{"compound": "orthorhombic BiPO₄ (bismuth phosphate)", "space_group": "Pbcn", "method": "GGA-PBE", "crystallographic density Dx [g/cc]": 6.650, "⟨dNN⟩ [Å]": 1.711, "a-axis length [Å]": 4.740, "unit-cell edge length b [Å]": 12.15, "cell length c [Å]": 5.272, "mean P-site bond distance (CN = 4) [Å]": 1.562, "experimental value": "BiPO4 (P21/m): density 6.323 g/cm³"}
{"compound": "cubic ScSrLi₃Te₄", "space_group": "P4̄3m", "method": "GGA-PBE", "crystallographic density Dx [g/cc]": 3.550, "⟨dNN⟩ [Å]": 2.888, "a-axis length [Å]": 6.771, "mean Sc-site bond distance (CN = 4) [Å]": 2.796}
{"compound": "PbSiCSn", "space_group": "P3m1", "method": "GGA-PBE", "crystallographic density Dx [g/cc]": 6.721, "⟨dNN⟩ [Å]": 2.257, "a-axis length [Å]": 3.486, "cell length c [Å]": 8.591, "mean Pb-site bond distance (CN = 4) [Å]": 3.303}
{"compound": "tetragonal MnCuRbN₂", "space_group": "P4̄m2", "method": "GGA-PBE", "crystallographic density Dx [g/cc]": 4.605, "⟨dNN⟩ [Å]": 2.191, "a-axis length [Å]": 3.616, "cell length c [Å]": 6.396, "mean Mn-site bond distance (CN = 4) [Å]": 1.999}
{"compound": "trigonal SrGeCO", "space_group": "P3m1", "method": "PBE+D3(BJ)", "crystallographic density Dx [g/cc]": 4.841, "⟨dNN⟩ [Å]": 2.050, "a-axis length [Å]": 3.480, "cell length c [Å]": 6.156, "mean Sr-site bond distance (CN = 3) [Å]": 2.272}
{"compound": "La2O3", "space_group": "Pnma", "method": "GGA-PBE", "crystallographic density Dx [g/cc]": 6.692, "⟨dNN⟩ [Å]": 2.420, "a-axis length [Å]": 6.345, "unit-cell edge length b [Å]": 3.616, "cell length c [Å]": 14.09, "minimum La–neighbor distance d_min [Å]": 2.367, "experimental value": "La2O3 (P-3m1): density 6.51 g/cm³ (approximate)"}
{"compound": "orthorhombic ZrGeO₄ (zirconium germanate)", "space_group": "Pmma", "method": "GGA-PBEsol", "crystallographic density Dx [g/cc]": 5.072, "⟨dNN⟩ [Å]": 1.933, "a-axis length [Å]": 3.859, "unit-cell edge length b [Å]": 3.809, "cell length c [Å]": 10.15, "mean Ge-site bond distance (CN = 5) [Å]": 1.921}
{"compound": "trigonal BiCd₂NTe₆", "space_group": "P31m", "method": "GGA-PBE", "crystallographic density Dx [g/cc]": 7.039, "⟨dNN⟩ [Å]": 2.677, "a-axis length [Å]": 7.158, "cell length c [Å]": 6.450, "mean N-site bond distance (CN = 3) [Å]": 2.256}
{"compound": "trigonal TaSiC₂", "space_group": "P3m1", "method": "GGA-PBE", "crystallographic density Dx [g/cc]": 7.817, "⟨dNN⟩ [Å]": 1.976, "a-axis length [Å]": 3.221, "cell length c [Å]": 11.02, "mean Ta-site bond distance (CN = 4) [Å]": 2.078}
{"compound": "rhombohedral InBNP", "space_group": "R3m", "method": "GGA-PBEsol", "crystallographic density Dx [g/cc]": 5.155, "⟨dNN⟩ [Å]": 1.810, "a-axis length [Å]": 3.359, "cell length c [Å]": 16.87, "mean P-site bond distance (CN = 3) [Å]": 2.060}
{"compound": "rhombohedral MgHg₄SeTe₄", "space_group": "R3m", "method": "GGA-PBEsol", "crystallographic density Dx [g/cc]": 7.062, "⟨dNN⟩ [Å]": 2.763, "a-axis length [Å]": 4.558, "cell length c [Å]": 55.53, "mean Mg-site bond distance (CN = 4) [Å]": 2.781}
{"compound": "tetragonal ZnO (zinc oxide)", "space_group": "P4/nmm", "method": "PBE+D3(BJ)", "crystallographic density Dx [g/cc]": 5.040, "⟨dNN⟩ [Å]": 2.015, "a-axis length [Å]": 3.979, "cell length c [Å]": 3.387, "mean Zn-site bond distance (CN = 4) [Å]": 2.015, "experimental value": "ZnO (hexagonal, P63mc): density 5.66 g/cm³"}
{"compound": "tetragonal Rh₂SrP₂", "space_group": "I4/mmm", "method": "GGA-PBE", "crystallographic density Dx [g/cc]": 6.326, "⟨dNN⟩ [Å]": 2.544, "a-axis length [Å]": 3.960, "cell length c [Å]": 11.90, "mean Sr-site bond distance (CN = 20) [Å]": 3.528, "experimental value": "a = 3.937, c = 11.715 Å (single crystal, 297.9 K, single-crystal X-ray diffraction)"}
{"compound": "orthorhombic ZrHf₃O₈", "space_group": "Pmm2", "method": "GGA-PBEsol", "crystallographic density Dx [g/cc]": 9.611, "⟨dNN⟩ [Å]": 2.060, "a-axis length [Å]": 3.561, "unit-cell edge length b [Å]": 7.121, "cell length c [Å]": 5.142, "mean Zr-site bond distance (CN = 4) [Å]": 2.072}
{"compound": "Pd5CuSn6", "space_group": "P-3m1", "method": "LDA", "crystallographic density Dx [g/cc]": 9.513, "⟨dNN⟩ [Å]": 2.671, "a-axis length [Å]": 4.026, "cell length c [Å]": 16.27, "mean Pd-site bond distance (CN = 8) [Å]": 2.706}
{"compound": "Zn2SSe", "space_group": "P3m1", "method": "GGA-PBE", "crystallographic density Dx [g/cc]": 4.599, "⟨dNN⟩ [Å]": 2.390, "a-axis length [Å]": 3.945, "cell length c [Å]": 6.478, "mean Zn-site bond distance (CN = 4) [Å]": 2.421}
{"compound": "tetragonal PdMoGe", "space_group": "P4/nmm", "method": "r²SCAN", "crystallographic density Dx [g/cc]": 9.583, "⟨dNN⟩ [Å]": 2.587, "a-axis length [Å]": 3.777, "cell length c [Å]": 6.681, "mean Mo-site bond distance (CN = 12) [Å]": 2.757}
{"compound": "orthorhombic TaHfN", "space_group": "Pmn2₁", "system": "ordering with Pmn21 symmetry, 50% of pairs unlike", "method": "r²SCAN", "crystallographic density Dx [g/cc]": 14.63, "⟨dNN⟩ [Å]": 2.181}
{"compound": "cubic MnAu", "space_group": "Pm3̄m", "method": "GGA-PBEsol", "remark": "not the ground state", "crystallographic density Dx [g/cc]": 13.31, "⟨dNN⟩ [Å]": 2.733, "a-axis length [Å]": 3.155, "mean Mn-site bond distance (CN = 8) [Å]": 2.733, "experimental value": "a = 3.255 Å (β, CsCl type)"}
{"compound": "K4P3Br3", "space_group": "Cm", "system": "at 4.5 GPa", "method": "GGA-PBE", "crystallographic density Dx [g/cc]": 2.870, "⟨dNN⟩ [Å]": 2.722, "d_min(K–first shell) [Å]": 3.006, "volume change [%]": -33.26}
{"compound": "trigonal ReV₃S₆Se₂", "space_group": "P3m1", "method": "PBE+D3(BJ)", "crystallographic density Dx [g/cc]": 5.632, "⟨dNN⟩ [Å]": 2.375, "a-axis length [Å]": 3.163, "cell length c [Å]": 23.46, "mean V-site bond distance (CN = 6) [Å]": 2.365}
{"compound": "orthorhombic ScCuSSe", "space_group": "Pmm2", "method": "r²SCAN", "crystallographic density Dx [g/cc]": 4.049, "⟨dNN⟩ [Å]": 2.382, "a-axis length [Å]": 4.033, "unit-cell edge length b [Å]": 4.087, "cell length c [Å]": 5.462, "mean Sc-site bond distance (CN = 4) [Å]": 2.515}
{"compound": "tetragonal TiZr₂SiO₈", "space_group": "I4̄m2", "method": "GGA-PBEsol", "crystallographic density Dx [g/cc]": 4.628, "⟨dNN⟩ [Å]": 1.783, "a-axis length [Å]": 6.706, "cell length c [Å]": 6.165, "mean Zr-site bond distance (CN = 8) [Å]": 2.213}
{"compound": "rhombohedral TaNbLi₂O₆", "space_group": "R3", "method": "GGA-PBE", "crystallographic density Dx [g/cc]": 5.541, "⟨dNN⟩ [Å]": 1.960, "a-axis length [Å]": 5.250, "cell length c [Å]": 14.45, "mean Ta-site bond distance (CN = 6) [Å]": 2.018}
{"compound": "orthorhombic Mn₂Sr₂O₅", "space_group": "Pbam", "system": "AFM, alternating (100) planes", "method": "GGA-PBEsol", "crystallographic density Dx [g/cc]": 5.505, "⟨dNN⟩ [Å]": 2.030}
{"compound": "trigonal GaSc₂N₃", "space_group": "P3̄m1", "method": "GGA-PBEsol", "crystallographic density Dx [g/cc]": 5.288, "⟨dNN⟩ [Å]": 2.184, "a-axis length [Å]": 3.124, "cell length c [Å]": 14.99, "mean Ga-site bond distance (CN = 6) [Å]": 2.156}
{"compound": "rhombohedral TiIn₂SrO₆", "space_group": "R32", "method": "GGA-PBEsol", "crystallographic density Dx [g/cc]": 5.801, "⟨dNN⟩ [Å]": 1.998, "a-axis length [Å]": 5.679, "cell length c [Å]": 14.18, "mean In-site bond distance (CN = 6) [Å]": 2.172}
{"compound": "rock-salt cadmium selenide", "method": "GGA-PBEsol", "crystallographic density Dx [g/cc]": 7.150, "⟨dNN⟩ [Å]": 2.811, "a-axis length [Å]": 5.623, "mean Se-site bond distance (CN = 6) [Å]": 2.811, "experimental value": "CdSe (P63mc): density 5.74 g/cm³ (300 K)"}
{"compound": "trigonal Ga₄Se₃S", "space_group": "P3m1", "method": "r2SCAN+D3(BJ)", "crystallographic density Dx [g/cc]": 4.791, "⟨dNN⟩ [Å]": 2.419, "a-axis length [Å]": 3.710, "cell length c [Å]": 15.93, "mean Ga-site bond distance (CN = 4) [Å]": 2.426}
{"compound": "tetragonal Cd₅Se₄Te", "space_group": "I4̄m2", "method": "GGA-PBEsol", "crystallographic density Dx [g/cc]": 5.683, "⟨dNN⟩ [Å]": 2.660, "a-axis length [Å]": 4.379, "cell length c [Å]": 30.65, "mean Cd-site bond distance (CN = 4) [Å]": 2.673}
{"compound": "rhombohedral BiNbNa₂O₆", "space_group": "R3̄", "method": "GGA-PBEsol", "crystallographic density Dx [g/cc]": 5.901, "⟨dNN⟩ [Å]": 2.058, "a-axis length [Å]": 5.594, "cell length c [Å]": 13.83, "mean Na-site bond distance (CN = 3) [Å]": 2.325}
{"compound": "orthorhombic Ta₂O₅ (tantalum pentoxide)", "space_group": "Pmmn", "method": "LDA", "crystallographic density Dx [g/cc]": 7.744, "⟨dNN⟩ [Å]": 1.923, "a-axis length [Å]": 3.817, "unit-cell edge length b [Å]": 12.92, "cell length c [Å]": 3.842, "minimum Ta–neighbor distance d_min [Å]": 1.893, "experimental value": "Ta2O5 (rhombic): density 8.2 g/cm³"}